DFT results

We ran DFT (r2SCAN) on the (11-20) facet of indium aluminum nitride InAl3N4 in P3m1, No. 156 (6.4-Å-thick slab) and found that its electron affinity is 3.73 eV.
When the (10-10) surface of Li2SnF6 in P-31m (17.5 Å film) is calculated with RPBE, the electron affinity is 4.06 eV.
When a sheet of 2H-WS2 in P63/mmc (1 layer) is calculated with rev-vdW-DF2, the electron affinity is 4.01 eV. In the lab, WS2 (R3m) shows an electron affinity of 3.62 eV (film, 1 layer, inverse photoemission with UPS).
When the (11-20) surface of BaCaGa4P4 in P-3m1 (7.9 Å film) is calculated with revPBE, the electron affinity is 2.69 eV.
When the (0 1 0) facet of In2SbAs in Cm, No. 8 (13.4-Å-thick slab) is calculated with DFT (PBEsol), the electron affinity is 4.16 eV.
When the (11-20) surface of InGaP2 in P3m1 (4.0 Å film) is calculated with DFT (LDA), the electron affinity is 4.08 eV.
When the (11-20) facet of Sn2GeSTe2 in P3m1, No. 156 (4.2-Å-thick slab) is calculated with hybrid DFT (HSE06), the electron affinity is 3.53 eV.
When a sheet of In2TeSe in Cm (1 layer) is calculated with PBE+D3(BJ) (remark: doubtful), the electron affinity is 4.13 eV.
We ran PBE+D3 on a two-dimensional (2D) nanosheet of 1T-SnSe2 (1-layer slab) and found that its electron affinity is 5.32 eV. Measurements on SnSe2 (P-3m1) find an electron affinity of 5.18 eV (n-type).
When a (001) film of Al2Si2O7 (about 9 Å thick (on the ordered crystal's own axes), with In for the outermost Al) is calculated with hybrid DFT (HSE06), the electron affinity is 2.45 eV.
When the (1 1 0) facet of bronze-phase TiO2 (10.7-Å-thick slab) is calculated with revPBE, the electron affinity is 4.37 eV. In the lab, TiO2 (phase not stated) shows an electron affinity of 4.8 eV (single crystal, (110) face, derived from measured work function minus bulk Fermi level depth, UPS and conductivity).
We ran HSE06@PBE on the (0 0 1) facet of Si in C2/m, No. 12 (d_slab = 20.4 Å, hydrogen termination) and found that its electron affinity is 3.77 eV.
When a two-dimensional (2D) nanosheet of BiScSb2Se2Te4 is calculated with hybrid DFT (HSE06) (remark: doubtful), the electron affinity is 4.48 eV.
When a sheet of Janus SnSSe in P3m1 (1 layer) is calculated with DFT (r2SCAN) (remark: doubtful), the electron affinity is 5.36 eV.
We ran DFT (PBEsol) on the (110) surface of zinc-blende SiGe in F-43m (15.7 Å film, hydrogen-capped) and found that its electron affinity is 3.64 eV.
When the (100) surface of HfO2 in Pca21 (5.3 Å film) is calculated with PW91, the electron affinity is 3.22 eV. In experiments on HfO2 (phase not stated), the electron affinity is 2.7 eV.
When a two-dimensional (2D) nanosheet of Sb2SeTe2 in R3m, No. 160 (1-layer slab) is calculated with PBE+D3 (remark: doubtful), the electron affinity is 4.03 eV.
We ran DFT (r2SCAN) on the (0 1 0) facet of magnesium zinc oxide MgZn3O4 in Cm, No. 8 (4.9-Å-thick slab) and found that its electron affinity is 3.63 eV.
We ran HSE06@PBE on a (0001) film of SiO2 (about 13 Å thick) and found that its electron affinity is 4.04 eV.
We ran DFT (PBEsol) on the (1 0 1) facet of tetragonal PtS (12.1-Å-thick slab) and found that its electron affinity is 4.95 eV.
When the (0001) surface of GaAs in R-3m (6.7 Å film) is calculated with DFT (PBEsol), the electron affinity is 3.91 eV. In the lab, GaAs (F-43m) shows an electron affinity of 4.07 eV (300 K).
We ran PBE0@PBE on a sheet of PbTe and found that its electron affinity is 2.79 eV.
We ran HSE06@PBE on the (110) surface of AlSb in F-43m (19.6 Å film) and found that its electron affinity is 3.95 eV. Experiment gives it an electron affinity of 3.65 eV (single crystal, (110) face, photoelectric threshold minus gap).
When the (0 0 1) facet of lead iodide PbI2 in P4_2/mnm, No. 136 (7.1-Å-thick slab) is calculated with DFT (PBEsol), the electron affinity is 4.07 eV.